{"compound": "SnGeO4", "space_group": "P21/c", "system": "+3% isotropic strain within the (001) plane", "method": "GGA-PBE", "hole eff. mass (directional harmonic avg.) [m_0]": 1.817, "mean in-plane stress σ∥ (positive = tensile) [GPa]": 7.316}
{"compound": "orthorhombic tridymite (SiO2)", "space_group": "C2221", "system": "-1% isotropic strain within the (001) plane", "method": "HSE06", "calculated minimum direct band gap [eV]": 7.362, "expt.": "unstrained SiO2 (P42/mnm): optical gap 8.75 eV (single crystal, 290 K, optical absorption threshold)"}
{"compound": "NiSi2", "space_group": "Fm-3m", "method": "vdW-DF-cx", "elastic stiffness constant C44 [GPa]": 68.93}
{"compound": "TaP4", "space_group": "P4/mmm", "method": "GGA-PBE", "mean atomic volume [A^3/atom]": 16.9}
{"compound": "Y4BiAsO4", "space_group": "C2/m", "method": "MACE-MPA-0 (machine-learned potential)", "mean atomic volume [A^3/atom]": 19.5}
{"compound": "Al3In2N5", "space_group": "R-3m", "method": "MACE-MPA-0 (machine-learned potential)", "mean atomic volume [A^3/atom]": 10.3}
{"compound": "BaSrZr2O6", "space_group": "P4/mmm", "method": "r²SCAN", "total energy with respect to the Pmm2 structure [meV per atom]": 0.06}
{"compound": "AgFeS2O8", "space_group": "C2/m", "method": "GGA-PBEsol", "mean atomic volume [A^3/atom]": 12.8}